Task: estimate the HSE06 result for a S_P center (site 3 of 4) in AlAsGa2P2 in P3m1, #156 (1 in every 12 substituted) (remark: doubtful).
Answer: calculated width of the largest electronic gap close to EF 1.525 eV

Q: What does r2SCAN give for a Va_Hf× center (next to 8 Hf and 4 In) in ordered Hf3In0.5Al0.5 in P4/mmm, #123 (32-atom supercell)?
A: The electronic DOS in a window of about ±0.4 eV centered on the Fermi energy is 0.856 states/eV per atom.

Task: estimate the PBEsol result for Y2Ni3B6 in Cmmm.
Answer: electronic DOS in a window of about ±0.4 eV centered on the Fermi energy 0.375 states/eV per atom

Q: What does r2SCAN give for the (11-20) facet of C3W4 in R-3m, #166 (thickness t = 6.0 Å)?
A: The surface energy σ is 2.49 J m⁻².

Q: What does BLYP+D3 give for the (010) facet of ordered In0.2Al0.8As0.6Sb0.4 in Cm, #8 (thickness t = 6.3 Å)?
A: The electron affinity (EA) is 4.30 eV.

Q: What does PET-MAD-S 1.6 (machine-learned potential) give for IrPtSn4 in P4/mmm, #123?
A: The elastic tensor component C44 is 30.69 GPa, the isotropic Poisson ratio (VRH) is 0.347, the longitudinal wave speed cL in a polycrystal is 3.567 km/s, the polycrystalline transverse sound velocity is 1.727 km/s and the elastic Debye temperature θD is 206.2 K.

Q: What does rVV10 give for a Va_S× center (next to 1 Mn and 2 Sn) in Mn2S6Sn in C2/m, #12 (27 atoms per supercell, pure elements as reference)?
A: The formation energy E_f is 1.22 eV.

Task: estimate the PET-OMAD-S (machine-learned potential) result for GeIn2N4Zn in I-42m, #121.
Answer: volume 13.3 Å^3/atom

Task: estimate the r²SCAN+rVV10 result for a Mn_Hf center in 1T-HfSe2 in P-3m1, #164 (1 in every 9 substituted).
Answer: net spin magnetic moment per cell 3 μB and max. atomic spin moment ms 3.392 μB

Q: What does PBEsol give for MgO6Zn5 in C2/m, #12?
A: The effective mass of electrons is 0.21 m_0.

Q: What does PBEsol+DMFT give for a Mn_Fe center in Fe3IrSc2 in R-3m, #166 (1 in every 12 substituted)?
A: The largest screened d-shell local moment in the paramagnetic phase is 1.828 μB and the maximum instantaneous local moment of a d shell is 2.617 μB.

Q: What does LDA give for the (110) surface of CrTaC2 in P4/mmm (10.8 Å film)?
A: The magnetic moment per atom is 0.20 μB per atom.

Q: What does HISS give for Ca3O5S in Imm2, #44?
A: The arithmetic mean of the Voigt and Reuss shear moduli is 35.51 GPa, the Hill Young's modulus EH is 92.43 GPa, the maximum zone-centre phonon frequency ω_max of the modelled cell is 1015 1/cm, the isotropic Poisson ratio (VRH) is 0.301, the longitudinal wave speed cL in a polycrystal is 6.462 km/s and the polycrystalline transverse sound velocity is 3.446 km/s.

Q: What does HSE06 give for the (100) facet of Rh2Y2Zn in C2/c, #15 (thickness t = 9.5 Å) (remark: doubtful: it includes the strain energy of another functional's geometry)?
A: The surface energy σ is 1.35 J m⁻².

Task: estimate the HSE12s result for the (110) facet of NbNiTa in Fmmm, #69 (thickness t = 8.4 Å) (remark: doubtful: it includes the strain energy of another functional's geometry).
Answer: surface energy σ 2.74 J m⁻²

Q: What does MS-B86bl give for a neutral Pd-on-As antisite (4-fold site) in Sr2Pd4PAs3 in P-4m2 (40-atom cell)?
A: The electronic DOS in a window of about ±0.4 eV centered on the Fermi energy is 0.519 states/eV per atom.

Task: estimate the r2SCAN result for a neutral Al vacancy (site 2 of 2) in Ti2TaRu6Al3 in P-3m1 (36-atom cell).
Answer: mean outward NN displacement Δr around the defect -0.027 Å and maximum displacement of a host atom from its unrelaxed position 0.088 Å

Task: estimate the HSE12s result for ordered Sc3As2Te0.5S0.5 in C2/m, #12.
Answer: electronic DOS in a window of about ±0.4 eV centered on the Fermi energy 0.273 states/eV per atom

Q: What does r²SCAN+rVV10 give for a Si_Ni× center in NiRuScSi2 in I-4m2, #119 (25-atom supercell)?
A: The electronic DOS in a window of about ±0.4 eV centered on the Fermi energy is 0.464 states/eV per atom.

Task: estimate the GW (G0W0 from r²SCAN) result for β-HNSr.
Answer: calculated Eg 3.43 eV

Task: estimate the PBEsol result for a Sn_Bi center (site 1 of 3) in ordered Hf0.25Zr0.75Bi in Pmmn, #59 (1 in every 16 substituted).
Answer: electronic DOS in a window of about ±0.4 eV centered on the Fermi energy 0.600 states/eV per atom

Q: What does r2SCAN give for the (010) surface of HfNb2IrO8 in Cmmm (10.2 Å film)?
A: The surface energy σ is 0.82 J m⁻².

Q: What does HSE06 give for the (001) surface of ScCuSe2 in C2/m (11.7 Å film)?
A: The mean NN distance is 2.503 Å, the geometric slab thickness excluding atomic radii is 9.646 Å and the smallest interatomic separation is 2.444 Å.

Task: estimate the r2SCAN result for a N_i× center in CCrN3W3 in P3m1, #156 (32-atom supercell).
Answer: maximum displacement of a host atom from its unrelaxed position 0.682 Å

Task: estimate the r2SCAN result for CuGa3Hf3 in C2/m, #12.
Answer: a 9.971 Å, length of lattice vector b 3.970 Å, lattice parameter c 13.03 Å and lattice angle β of the conventional cell 109.3 deg

Q: What does PET-MAD-S 1.6 (machine-learned potential) give for orthorhombic PdSn?
A: The volume is 19.6 Å^3/atom.
In the lab, it shows a volume of 18.74 Å³/atom (diffraction).

Task: estimate the HSE06 result for the (11-20) facet of AcBi2Li2Rb in P-3m1, #164 (thickness t = 4.9 Å).
Answer: electron affinity (EA) 2.33 eV

Q: What does r2SCAN give for CaGaPdZn in R3m, #160?
A: The a is 4.350 Å, the lattice parameter c is 15.19 Å, the crystal density is 5.635 g/cc, the mean NN distance is 2.652 Å and the smallest interatomic separation is 2.515 Å.

Q: What does HSE12s give for the (10-10) facet of Ga2InRhSc4 in R-3m, #166 (thickness t = 6.8 Å)?
A: The calculated Eg is 0.00 eV.

Task: estimate the HSE06+D3(BJ) result for a Br_S center (site 1 of 2) in ordered Hf0.75Zr0.25S0.5Se1.5 in P3m1, #156 (1 in every 8 substituted) (remark: doubtful: it includes the strain energy of another functional's geometry).
Answer: substitution energy 0.65 eV

Task: estimate the r2SCAN result for the (110) facet of Co4Ni4Pt in I4/mmm, #139 (thickness t = 21.2 Å).
Answer: max. atomic spin moment ms 2.159 μB

Q: What does PBEsol give for a neutral F vacancy (2-fold site) in Ag2AuGaF6 in C2/m (30-atom cell, from the pure elements)?
A: The formation energy E_f is 3.62 eV.